Calculated properties

r2SCAN gives SrZnPF [P4/nmm] a median energy of the optical transitions of 5.009 eV. rMS-RPBEl predicts that RbZnP [P63/mmc] has a volume of 27.5 Å³ per atom. r2SCAN gives CrIrCo [P2₁/m, No. 11] a density of states within about 0.4 eV of the Fermi level of 0.967 states/eV per atom. r2SCAN gives Ta₂Cr₃Co [R3̄m, No. 166] (remark: doubtful) a net moment of 0.48 μB per atom. LDA predicts that α-AgGaO₂ [R3̄m, No. 166] has a computed band gap of 0.63 eV. Experimentally, it has an optical gap of 2.4 eV (powder, optical onset). MS-PBEl gives Cd4Ag [I4/m] an energy of formation of 0.00 eV per atom. PBEsol+DMFT gives MnPtNi₂ [I4̄m2, No. 119] (remark: not the ground state) a largest lasting moment of a d shell in the paramagnet of 3.638 μB and a largest instantaneous moment of a d shell of 3.788 μB. PBEsol gives CsRbCaMgSb2 [Pmm2] (1 + 1 superlattice) a bulk modulus of 20 GPa. HSE06 gives BaSr2TeSeS [P1] (1 + 1 superlattice) a hole mass (harmonic mean over directions) of 0.499 m_e. LDA gives CaCoSn [P4/nmm, No. 129] a density of states within about 0.4 eV of the Fermi level of 0.852 states/eV per atom, a spin polarisation near the Fermi level of 3.57 % and a largest spin moment on one atom of 0.453 μB. PBEsol predicts that MoTe₂F [R3̄m, No. 166] has a volume of 22.1 Å³ per atom. LDA predicts that BeCu2SiSe4 [Amm2] has a density of states within about 0.4 eV of the Fermi level of 0.223 states/eV per atom. r2SCAN gives CsKAgF5 [Pmmm] (1 + 1 superlattice) an energy of formation of -2.15 eV per atom. r2SCAN+D3(BJ) predicts that 6R-TaS₂ has an energy of formation of -1.28 eV per atom. When TaS2 (phase not stated) is measured, the formation enthalpy is -84.6 kcal/mol, or -1.22 eV/atom (298 K). MACE-MPA-0 (machine-learned potential) predicts that CoMoAs₂ [P6₃/mmc, No. 194] has a bulk modulus of 180 GPa. PBEsol gives Na₂RhSbSe₄ [P2/m, No. 10] (SL with (m, n) = (1, 1)) a volume of 22.6 Å³ per atom. PBEsol gives BaCo₂Ga₂ [I4/mmm, No. 139] a volume of 19.3 Å³ per atom. r2SCAN predicts that VZnAlGa [Pmm2, No. 25] (SL with (m, n) = (2, 2)) has an energy of formation of -0.18 eV per atom. HSE06 gives LiMgYAg [I-4m2] (3 + 3 superlattice) a computed band gap of 0.00 eV. SevenNet-0 (machine-learned potential) predicts that Ti2TaNbBi2 [P4mm] (1 + 1 superlattice) has a shear modulus (Hill average) of 36.84 GPa, a Young's modulus (Hill average) of 99.20 GPa, a highest zone-centre vibration of the computed cell of 184.3 cm⁻¹, a Poisson's ratio (Hill average) of 0.346, a longitudinal speed of sound in a polycrystal of 3.803 km/s and a transverse speed of sound in a polycrystal of 1.845 km/s. r2SCAN predicts that Zr₄Mn [I4/m, No. 87] has a lattice constant a of 7.904 Å, a lattice constant c of 3.276 Å, a density of 6.812 g/cm³, a mean distance to the nearest neighbour of 2.753 Å and a mean distance from Mn to its 8 nearest neighbours of 2.753 Å. HSE06 gives LaAuO2 [P2/c] an energy of formation of -2.25 eV per atom. TM gives Cd2SiGeN4 [P2221] (2 + 2 superlattice) a volume of 12.4 Å³ per atom. PBEsol gives TaMoRu₂Si₂ [Pmm2, No. 25] (SL with (m, n) = (2, 2)) an energy of formation of -0.48 eV per atom. MS2 predicts that CuAu-type CuInS₂ has a volume of 21.3 Å³ per atom. Measurements on CuInS2 (I-42d) find a volume of 21.04 Å³/atom (diffraction). LC-ωPBE gives chalcopyrite MgGeAs₂ a computed band gap of 5.84 eV. PET-OMAD-S (machine-learned potential) gives Sc₃BiSbTe [P2/c, No. 13] (SL with (m, n) = (2, 2)) a bulk modulus of 71 GPa. MACE-MPA-0 (machine-learned potential) gives CoNiAu2Cu2In2 [P-4m2] (1 + 1 superlattice) (remark: not the ground state; doubtful: it relaxed to a cell whose proportions differ from the given one's by over 8%) an elastic Debye temperature of 204.9 K. r2SCAN predicts that ZnAsP [I212121] has a lattice constant a of 4.297 Å, a lattice constant b of 7.185 Å, a lattice constant c of 7.749 Å, a density of 4.756 g/cm³, a mean distance to the nearest neighbour of 2.355 Å and a mean distance from Zn to its 4 nearest neighbours of 2.504 Å. MS-PBEl predicts that Os2MnCoSn8 [P422] (1 + 1 superlattice) has a density of states within about 0.4 eV of the Fermi level of 0.513 states/eV per atom, a spin polarisation near the Fermi level of -22.81 % and a largest spin moment on one atom of 3.216 μB. HSE06 predicts that Mg₄ZnSiAl₄ [Pmma, No. 51] (SL with (m, n) = (2, 2)) has an energy of formation of 0.05 eV per atom. PBEsol predicts that Ti6WIr5 [Cmmm] has an energy of formation of -0.76 eV per atom.